First-principles data

NaCuNiSnO$_{4}$ [P2/m, no. 10] | r2SCAN | formation energy per atom -1.44 eV per atom
WSi [P2$_{1}$3, no. 198] | r2SCAN | formation energy per atom -0.16 eV per atom
CuPt$_{2}$S$_{4}$ [P2/m, no. 10] | HSE06+D3 | formation energy per atom -0.42 eV per atom
Ag$_{2}$CdSiTe$_{3}$Se [Cm, no. 8] | HSE06 | formation energy per atom -0.32 eV per atom
Sn$_{4}$SiS$_{6}$ [Cc, no. 9] | r2SCAN+rVV10 | formation energy per atom -0.51 eV per atom
Sc$_{3}$IrAg$_{2}$ [P-3m1, no. 164] | r2SCAN | formation energy per atom -0.56 eV per atom
TlNiAsO$_{4}$ [R-3, no. 148] | r2SCAN | formation energy per atom -1.28 eV per atom
Ca2Nb2O7 [P-31m] | r2SCAN | formation energy per atom -3.08 eV per atom [experiment: Ca2Nb2O7 (P21): formation enthalpy = -3346 kJ/mol (298.15 K)]
Sc$_{5}$TiN$_{6}$ [C2/m, no. 12] | r2SCAN | formation energy per atom -2.15 eV per atom
ScInSe$_{3}$ [Cmc2$_{1}$, no. 36] | r2SCAN+rVV10 | formation energy per atom -1.30 eV per atom
Y$_{2}$RuO$_{6}$ [P2$_{1}$/c, no. 14] | r2SCAN | formation energy per atom -2.55 eV per atom
Ni5Cu6 [C2/m] | r2SCAN | formation energy per atom 0.05 eV per atom
Mn$_{3}$CrSe$_{6}$ [R-3, no. 148] | r2SCAN | formation energy per atom -0.77 eV per atom
Hg$_{2}$CdTeSe$_{2}$ [I-4m2, no. 119] | HSEsol | formation energy per atom -0.42 eV per atom
Ti$_{3}$BiTe [P4/nmm, no. 129] | r2SCAN | formation energy per atom -0.38 eV per atom
CoRu$_{2}$S$_{4}$ [R3m, no. 160] | r2SCAN | formation energy per atom -0.49 eV per atom